Calculated properties

compound & symmetry & system & method & remark & result & experiment \\
\hline
Ti₄CoGe₃ & I4/mcm, tetragonal & - & r2SCAN meta-GGA & - & cell volume per atom 14.8 Å³ per atom & - \\
TaMoSe₄ & Pmma, orthorhombic & free-standing 2D crystal, thickness of 3 layers & r2SCAN+D3(BJ) & - & near-Fermi-level density of states (DOS, window half-width ≈ 0.2 eV) 0.533 states/eV per atom & - \\
chalcopyrite CuBSe₂ & - & tin-for-copper substitution (Sn_Cu), site fraction 1/8 & DFT (PBEsol) & - & substitution energy E_sub 3.07 eV & - \\
Cd₃Zn₃S₂Te₃Se & Pm, monoclinic & - & Stillinger-Weber (force field) & - & cell volume per atom 26.9 Å³ per atom & - \\
CoNi2Se4 & C2/m & - & PBEsol+DMFT & - & largest long-lived d-shell local moment in the paramagnetic state 0.248 μ_B; maximum instantaneous local moment of a d shell 1.432 μ_B; mass enhancement factor 1.365 & - \\
FeSi₂ & Cmce, orthorhombic & chlorine-for-iron substitution (Cl_Fe) (site 2 of 2), site fraction 1/16 & r2SCAN+rVV10 & - & net spin magnetization integrated over the cell 1 μ_B; highest spin magnetic moment among all atomic sites 0.404 μ_B & - \\
zero-dimensional perovskite Cs₄PbBr₆ & R-3c, rhombohedral & - & r2SCAN meta-GGA & - & lattice parameter a 13.83 Å; unit cell dimension c 17.43 Å & a = 13.73, c = 17.32 Å (diffraction) \\
Co₄Cu & R-3m, rhombohedral & (10-11) face, 8.5 Å thick film & N12 & - & WF 4.19 eV & - \\
MgCrF₆ & P312, trigonal & neutral fluorine monovacancy (V_F), 24-atom supercell & r2SCAN+rVV10 & - & net spin magnetization integrated over the cell 7 μ_B; highest spin magnetic moment among all atomic sites 2.195 μ_B & - \\
ScPtAgZn & F-43m, cubic & (110) face, 11.3 Å thick film & SCAN+rVV10 & - & near-Fermi-level density of states (DOS, window half-width ≈ 0.2 eV) 0.422 states/eV per atom & - \\
wolframite-type FeMoO₄ & - & (110) face, 3.6 Å thick film & r2SCAN meta-GGA & - & ionisation energy 5.59 eV & - \\
SrMgPd₅P₂ & P4/mmm, tetragonal & arsenic-for-phosphorus substitution (As_P), site fraction 1/8 & DFT (PBEsol) & - & substitution energy E_sub 0.52 eV & - \\
LiCN & Pnma, orthorhombic & - & HSE12 & - & calculated VBM–CBM gap 7.99 eV & - \\
Cu2SnS3 & Fdd2 & (010) surface, 11.4 Å film & HSE06 hybrid DFT & - & electron affinity (EA) 4.58 eV & - \\
MgZn₃S₃Se & P3m1, trigonal & (11-20) face, 5.8 Å thick film & MS1 & - & calculated Eg^dir 3.027 eV & - \\
Hf2Pt3S7Se3 & - & neutral Se vacancy (site 1 of 3) in a sheet, 30-atom cell & HSE06 hybrid DFT & doubtful & calculated width of the largest electronic gap close to EF 1.203 eV & - \\
Ba₂CdBi₂ & Cmc2₁, orthorhombic & (100) face, 7.5 Å thick film & r2SCAN+rVV10 & - & ionisation energy 3.63 eV & - \\
Mg₂Ag₂In & P4/mbm, tetragonal & (100) face, 3.8 Å thick film & r2SCAN meta-GGA & - & average distance from each atom to its closest neighbor 2.823 Å; slab thickness between the outermost nuclei 2.286 Å; minimum interatomic distance 2.769 Å & - \\
LaHfRh₂ & P4/mmm, tetragonal & - & HSEsol & - & near-Fermi-level density of states (DOS, window half-width ≈ 0.2 eV) 0.714 states/eV per atom; average Fermi velocity 3.922 10⁵ m/s & - \\
Ti4TaN4 & I4/m & Hf substituting for Ti, 1 in 16 & SCAN+rVV10 & doubtful: it includes the strain energy of another functional's geometry & substitution energy E_sub 0.28 eV & - \\
Ta₄Co₅ & I4/mmm, tetragonal & - & DFT (PBEsol) & without LO-TO splitting & highest-frequency Γ mode without LO–TO splitting 272 cm⁻¹ & - \\
UAu2 & P6/mmm & (10-10) surface, 4.1 Å film & PET-OMat-S (machine-learned potential) & not the ground state & γ_surf 1.25 J m-2 & - \\
Pt₄SSe₄Te₃ & Pm, monoclinic & free-standing 2D crystal, thickness of 2 layers & HSE06+D3(BJ) & doubtful & WF 4.32 eV & - \\
Ru4RhNi & P3m1 & - & HSE06 hybrid DFT & - & calculated VBM–CBM gap 0.00 eV & - \\